hexagonal ZnS, started as wurtzite / DFT-PBEsol / G_Hill 33.78 GPa / VRH Young's modulus 88.66 GPa / structural energy difference relative to the R3m form 0.73 meV atom⁻¹ [experimental value: shear modulus 33.3 GPa (single crystal), Young's modulus 87.3 GPa (single crystal)]
wurtzite SnC / DFT-PBEsol / G_Hill 90.66 GPa / VRH Young's modulus 222.8 GPa / elastic constant C11 270.8 GPa / elastic constant C12 84.24 GPa / elastic constant C13 54.96 GPa
Cd4HgSe5 [R3m] / Stillinger-Weber (force field) / G_Hill 28.37 GPa / VRH Young's modulus 72.24 GPa / elastic constant C11 93.90 GPa / elastic constant C12 34.28 GPa / elastic constant C13 31.23 GPa / elastic constant C33 96.95 GPa
PbAs₂Se₂Te₂ [R3̄m] / rVV10 / G_Hill 23.93 GPa / VRH Young's modulus 59.91 GPa / elastic constant C11 87.32 GPa / elastic constant C12 21.70 GPa / elastic constant C13 27.23 GPa
Mg₂ZnPAs [P3m1] / PET-OMAD-S (machine-learned potential) / G_Hill 31.38 GPa / VRH Young's modulus 81.03 GPa / elastic constant C11 121.6 GPa / elastic constant C12 51.53 GPa / elastic constant C13 35.12 GPa / elastic constant C33 101.3 GPa
GaAlSb2 [R3m] / PET-OMAD-S (machine-learned potential) / G_Hill 27.72 GPa / VRH Young's modulus 69.73 GPa / elastic constant C11 90.13 GPa / elastic constant C12 29.50 GPa / elastic constant C13 23.82 GPa / elastic constant C33 97.52 GPa
hexagonal GaN / DFT-PBE / G_Hill 104.4 GPa / VRH Young's modulus 260.1 GPa / elastic constant C11 323.2 GPa / elastic constant C12 111.3 GPa / elastic constant C13 77.99 GPa [experimental value: shear modulus 123 GPa (isotropic average of measured elastic constants), Young's modulus 308 GPa (single crystal), C11 377 GPa (hexagonal, single crystal), C12 145 GPa (wurtzite), C13 106 GPa (wurtzite, single crystal, bulk)]
PbFe₂TiO₆ [R3] / MACE-MPA-0 (machine-learned potential) / G_Hill 47.15 GPa / VRH Young's modulus 128.4 GPa / elastic constant C11 252.9 GPa / elastic constant C12 139.4 GPa / elastic constant C13 99.43 GPa / elastic constant C33 225.6 GPa
BaSrRu₂O₆ [Amm2] / MACE-MPA-0 (machine-learned potential) / G_Hill 63.91 GPa / VRH Young's modulus 167.0 GPa
Sc₅InN₆ [P2/m] / SevenNet-l3i5+D3(BJ) (machine-learned potential) / G_Hill 126.5 GPa / VRH Young's modulus 314.2 GPa
TiN [Fm3̄m], on the lattice of ZrN / PET-OMat-S (machine-learned potential) / G_Hill 64.35 GPa / VRH Young's modulus 155.8 GPa / elastic constant C11 120.7 GPa / elastic constant C12 74.29 GPa / elastic constant C44 123.5 GPa / polycrystalline Poisson's ratio ν (Hill average) 0.211 [experimental value: unstrained TiN (NaCl type, Fm-3m): Young's modulus 390 GPa; unstrained TiN (cubic, Fm-3m): shear modulus 192 GPa, Poisson's ratio 0.19]
InB₂N₃ [P3m1] / PET-OMat-S (machine-learned potential) / G_Hill 97.69 GPa / VRH Young's modulus 254.0 GPa / elastic constant C11 282.8 GPa / elastic constant C12 146.8 GPa / elastic constant C13 129.6 GPa / elastic constant C33 613.4 GPa
PbGeSeTe [P4/mmm] / PET-OMat-S (machine-learned potential) / G_Hill 23.45 GPa / VRH Young's modulus 60.11 GPa / elastic constant C11 74.05 GPa / elastic constant C12 49.64 GPa / elastic constant C13 10.22 GPa / elastic constant C33 125.3 GPa
CoCu [Pmmn] / EAM (force field) / G_Hill 60.55 GPa / VRH Young's modulus 158.1 GPa / polycrystalline Poisson's ratio ν (Hill average) 0.305 / longitudinal acoustic velocity (polycrystalline average) 4.936 km/s / vt (polycrystal) 2.613 km/s / ΘD (elastic) 385.6 K
wurtzite AlSb [P63mc] / PET-MAD-S 1.6+D3(BJ) (machine-learned potential) / G_Hill 26.92 GPa / VRH Young's modulus 69.08 GPa / elastic constant C11 92.88 GPa / elastic constant C12 38.92 GPa / elastic constant C13 26.48 GPa / elastic constant C33 108.1 GPa [experimental value: AlSb (F-43m): shear modulus 31.9 GPa; AlSb (zincblende, F-43m): Young's modulus 79.4 GPa (isotropic polycrystal average)]
FeNi2Te4 [Fd-3m] / MACE-MPA-0 (machine-learned potential) / G_Hill 39.52 GPa / VRH Young's modulus 95.57 GPa / elastic constant C11 116.6 GPa / elastic constant C12 23.81 GPa / elastic constant C44 35.51 GPa